Calculated properties

Q: What does r2SCAN+rVV10 give for KAuI2 in I-42m?
A: The volume per atom is 37.9 Å3/atom.

Task: estimate the r2SCAN+U result for CaCoF$_6$ in Fm$\bar{3}$m, no. 225.
Answer: volume per atom 16.2 Å3/atom

Task: estimate the r²SCAN result for La$_2$Pt$_2$Pb in P4/mbm, no. 127.
Answer: volume per atom 25.3 Å3/atom

Task: estimate the r2SCAN+rVV10 result for CsLuS2 in R-3m.
Answer: volume per atom 27.3 Å3/atom

Q: What does r2SCAN+rVV10 give for Cs$_2$SiH$_2$Br$_4$ in P4/mmm, no. 123?
A: The volume per atom is 32.4 Å3/atom.

Task: estimate the HSEsol result for zinc-blende silver bromide.
Answer: volume per atom 29.4 Å3/atom
Experiment gives AgBr (Fm-3m) a volume of 24.07 Å³/atom (diffraction).

Q: What does PBE give for La2HgMnO6 in P21/c?
A: The volume per atom is 13.7 Å3/atom.

Q: What does r²SCAN give for YCuS2 in P212121?
A: The volume per atom is 21.4 Å3/atom.
In the lab, YCuS2 (Pnma) shows a volume of 21.06 Å³/atom (diffraction).

Task: estimate the r2SCAN+U result for BiMn$_2$O$_2$(PO$_4$) in Cmcm, no. 63.
Answer: volume per atom 13.4 Å3/atom

Task: estimate the r2SCAN+U result for KVO2 in I-42d.
Answer: volume per atom 15.7 Å3/atom

Q: What does r²SCAN give for MnRuH$_2$ in R$\bar{3}$m, no. 166?
A: The volume per atom is 8.2 Å3/atom.

Task: estimate the optB86b-vdW result for holmium oxide in R$\bar{3}$c, no. 167.
Answer: volume per atom 14.3 Å3/atom
Experimentally, Ho2O3 (Ia-3) has a volume of 14.91 Å³/atom (diffraction).

Task: estimate the r2SCAN+D3 result for magnesium hydroxide in P31m, no. 157.
Answer: volume per atom 7.6 Å3/atom
Experiment gives Mg(OH)2 (P-3m1) a volume of 8.20 Å³/atom (diffraction).

Task: estimate the r²SCAN result for BaMg2HgCd in I4mm.
Answer: volume per atom 28.8 Å3/atom

Task: estimate the r²SCAN result for Sr$_2$TiRuO$_6$ in P4/mbm, no. 127.
Answer: volume per atom 12.0 Å3/atom

Q: What does PBE give for MoNiSiP in Pnma, no. 62?
A: The volume per atom is 13.3 Å3/atom.

Q: What does r²SCAN give for SrTiF$_5$ in P2$_1$/c, no. 14?
A: The volume per atom is 16.1 Å3/atom.

Q: What does PBE give for Li3Ga in Fm-3m?
A: The volume per atom is 16.1 Å3/atom.

Q: What does PBEsol give for AgBiOBr$_2$ in P2$_1$/m, no. 11?
A: The volume per atom is 21.6 Å3/atom.

Task: estimate the r2SCAN+U+rVV10 result for cesium chromium tribromide in P4/mbm, no. 127.
Answer: volume per atom 30.3 Å3/atom
Experimentally, CsCrBr3 (P63mc) has a volume of 32.44 Å³/atom (diffraction).

Q: What does r²SCAN give for ZrRuGe in Ima2, no. 46?
A: The volume per atom is 16.5 Å3/atom.

Task: estimate the PBE result for Mo5CoB4 in P4/m.
Answer: volume per atom 10.9 Å3/atom

Task: estimate the r²SCAN result for SnBi$_2$ in R$\bar{3}$m, no. 166.
Answer: volume per atom 38.2 Å3/atom

Q: What does PBE give for LiCrS$_2$ in P$\bar{3}$m1, no. 164?
A: The volume per atom is 15.6 Å3/atom.
As measured, LiCrS2 (P-3m1) has a volume of 15.57 Å³/atom (diffraction).